First-principles data

crystal & space group & system & functional & V/N [Å^3/atom] & lab value \\
\hline
SnAu$_3$Sr$_4$ & No. 25 & - & PET-OMat-S (machine-learned potential) & 31.6 & - \\
Cu$_2$CoLa$_6$Ba$_3$ & No. 162 & P$\bar{3}$1m ordered phase, 33% dissimilar pairs & MACE-MPA-0 (machine-learned potential) & 38.3 & - \\
PtZr & Pm-3m & - & r2SCAN & 18.7 & volume 18.13 Å³/atom (diffraction) \\
C7H3F2Sb & P21/m & - & r²SCAN+D4 & 12.8 & - \\
C7H5IO2 & P21 & at 4.5 GPa & r²SCAN+rVV10+SOC & 9.7 & C7H5IO2 (P21) at ambient pressure: volume 11.98 Å³/atom (153 K, diffraction) \\
Al$_5$Cu$_3$NiPt & No. 99 & - & PBEsol & 12.9 & - \\
In$_2$Co & No. 70 & P = 10 GPa & HSE12s & 16.4 & In2Co (Fddd) at ambient pressure: volume 18.46 Å³/atom (diffraction) \\
Au2CuAlTe4 & Aem2 & - & r2SCAN & 28.6 & - \\
Al$_2$In$_3$N$_4$As & No. 44 & biaxial ε$_∥$ = +1.6%, (001) plane & GAM & 16.4 & - \\
ordered Sn$_{0.5}$Ge$_{0.5}$ & No. 38 & - & PET-OMAD-S (machine-learned potential) & 22.7 & - \\
V4Fe5Ga & P4/mmm & - & PBEsol & 11.4 & - \\
Bi$_7$SnCu$_4$Ni$_2$ & No. 6 & - & PBEsol & 21.8 & - \\
Ga7AlTe2Se6 & P3m1 & at 2 GPa & PET-MAD-S 1.6+D3(BJ) (machine-learned potential) & 24.4 & - \\
ZnSe & P42/mnm & -1.5% biaxial strain in the (100) plane & MACE-MPA-0 (machine-learned potential) & 24.7 & unstrained ZnSe (F-43m): volume 22.76 Å³/atom (diffraction) \\
C2H4N2O2 & P21/c & - & PET-OMAD-S+D3(BJ) (machine-learned potential) & 8.4 & volume 8.97 Å³/atom (100 K, diffraction) \\
AuIrLaCa & No. 38 & - & vdW-DF-cx & 23.7 & - \\
Mo$_3$Ti$_5$ & No. 123 & -0.75% [001] uniaxial strain & HSE06 & 16.3 & - \\
Al$_5$Co$_4$Mo & No. 123 & biaxial ε$_∥$ = -1%, (100) plane & MACE-MPA-0 (machine-learned potential) & 12.1 & - \\
Al$_6$Cu$_2$CoIr & No. 156 & - & MACE-MPA-0 (machine-learned potential) & 14.8 & - \\
Al$_8$AuPd$_7$ & No. 8 & - & PBEsol & 15.3 & - \\
CoPt$_2$Nb & No. 123 & - & SCAN+rVV10 & 14.0 & - \\
HfSe3 & Cmcm & +0.5% biaxial strain in the (010) plane & rev-vdW-DF2 & 23.9 & - \\
AuCu5 & Pmmn & -0.75% uniaxial strain along [001] & PET-OMat-S (machine-learned potential) & 12.9 & - \\
TlLi$_2$ICl$_2$ & No. 121 & - & rMS-RPBEl & 29.4 & - \\